Formula & Space group & System & measured & Functional & Remark & Result \\
\hline
InGeSbS & P3m1 & on the lattice of InGeAsS & - & PET-OMAD-S+D3(BJ) (machine-learned potential) & without LO-TO splitting & highest optical phonon frequency at Γ 291 cm-1 \\
Li2GaVO4 & I-4 & - & - & PBEsol & - & compression modulus 87 GPa \\
BaLaTe2 & R-3m, rhombohedral & - & - & r2SCAN & - & average volume per atom 38.3 A^3/atom \\
TiAs2O6F2 & P-3, trigonal & - & - & r²SCAN+D3(BJ) & without LO-TO splitting & highest optical phonon frequency at Γ 965 cm-1 \\
MgPb4Se2Te3 & R3m & - & - & HISS & - & computed E_gap 1.18 eV \\
Y3Au2 & Cmmm, orthorhombic & - & - & PBEsol & - & ΔH_f -0.65 eV per atom \\
Ag3VS2Se2 & Cmm2, orthorhombic & - & - & PBEsol & without LO-TO splitting & highest optical phonon frequency at Γ 393 cm-1 \\
MnFeInGa & Pmmm, orthorhombic & (010) biaxial strain, ε = -1% & - & SevenNet-l3i5 (machine-learned potential) & doubtful: it relaxed to a cell whose proportions differ from the given one's by over 8% & frequency of the lowest Γ-point optical mode (negative values denote imaginary frequencies) 71.16 cm-1 \\
La2PdSi & Amm2, orthorhombic & - & - & r²SCAN+SOC & - & density of electronic states g(E) within roughly 0.2 eV on either side of the Fermi level 0.554 states/eV per atom; mean Fermi velocity ⟨v_F⟩ 2.393 10⁵ m/s \\
In2Al2P3Sb & R3m, rhombohedral & (11-20) biaxial strain, ε = +1% & - & GW (G0W0 from r²SCAN) & - & computed lowest direct bandgap 1.167 eV \\
L12 TaCo3 & - & (111) biaxial strain, ε = +2.4% & unstrained TaCo3 (Pm-3m): volume = 12.36 Å³/atom (diffraction) & LDA & - & average volume per atom 11.7 A^3/atom \\
RbPCl3F & P1, triclinic & - & - & HSE06 & doubtful & conduction-band effective mass 5.00 m₀ \\
MoRu3Al2 & P4/mmm, tetragonal & - & - & HSE12s & - & density of electronic states g(E) within roughly 0.4 eV on either side of the Fermi level 0.359 states/eV per atom \\
CdCN2 & R-3m & +1.5% uniaxial strain along [11-20] & - & HISS & - & computed E_gap 4.23 eV \\
PdSnSe4 & C2/m, monoclinic & - & - & HSE06+D3(BJ) & - & computed E_gap 0.18 eV \\
CdBiSbF8 & Cm & - & - & LAK & doubtful: it includes the strain energy of another functional's geometry & ΔH_f -2.66 eV per atom \\
TiAu5 & Cmmm & at 20 GPa & - & HSE06 & - & density of electronic states g(E) within roughly 0.2 eV on either side of the Fermi level 0.332 states/eV per atom; spin polarisation in the vicinity of the Fermi level 6.80 %; largest on-site spin moment 0.874 Bohr magnetons \\
InSb2 & P-3m1, trigonal & - & - & PET-MAD-S 1.6 (machine-learned potential) & - & ΔH_f 0.02 eV per atom \\
Ti2CuAl & Amm2, orthorhombic & - & - & r2SCAN & - & density of electronic states g(E) within roughly 0.2 eV on either side of the Fermi level 1.089 states/eV per atom; mean Fermi velocity ⟨v_F⟩ 2.204 10⁵ m/s; polarization-averaged intraband plasma energy 3.440 eV; bulk resistivity × MFP, directional mean 11.92 10⁻¹⁶ Ω m² \\
Ca2Rh3Co2B4 & Fmmm, orthorhombic & - & - & SevenNet-0 (machine-learned potential) & - & compression modulus 156 GPa \\
famatinite Cu3SbS4 & I-42m & +0.8% biaxial strain in the (100) plane & - & r2SCAN & - & frequency of the lowest Γ-point optical mode (negative values denote imaginary frequencies) 73.39 cm-1 \\
BaRhSnGe2 & I4mm, tetragonal & - & - & MACE-MPA-0 (machine-learned potential) & - & average volume per atom 23.7 A^3/atom \\
CoMoN2 & P63/mmc, hexagonal & - & - & SevenNet-0 (machine-learned potential) & without LO-TO splitting & highest optical phonon frequency at Γ 669 cm-1 \\
V6TaMo & P4/mmm & - & - & r2SCAN & - & computed E_gap 0.00 eV \\
Mg3ZnO4 & P4/mmm, tetragonal & -1.5% [100] uniaxial strain & - & r2SCAN & - & average volume per atom 9.3 A^3/atom \\
MgZn2PBr3 & Pm & on the lattice of CdZn2PBr3 & - & PBEsol & without LO-TO splitting & highest optical phonon frequency at Γ 394 cm-1 \\
KAg2PTe4 & I-42m, tetragonal & - & - & PBEsol+D3(BJ) & doubtful: it relaxed to a cell whose proportions differ from the given one's by over 8% & average volume per atom 28.3 A^3/atom \\
MgHg2ZnTe4 & R3m, rhombohedral & - & - & PET-OMAD-S (machine-learned potential) & - & compression modulus 41 GPa \\
Mg2CdSc6Hg3 & Cmmm, orthorhombic & lattice fixed to that of Mg2CdSc6Zn3 & - & LDA & - & density of electronic states g(E) within roughly 0.4 eV on either side of the Fermi level 1.003 states/eV per atom \\
W3Mn & Cmmm, orthorhombic & - & - & HISS & - & net spin moment 0.81 μB/atom \\
InRh2Si & P4/mmm, tetragonal & - & - & PBEsol & - & ΔH_f -0.67 eV per atom \\
hexagonal MgB2 & - & sheared by +3% between the [1-100] and [11-20] axes & - & PBEsol & - & density of electronic states g(E) within roughly 0.2 eV on either side of the Fermi level 0.232 states/eV per atom; mean Fermi velocity ⟨v_F⟩ 8.449 10⁵ m/s; strain energy 4.826 meV/atom; shearing stress (τ) 5.419 GPa \\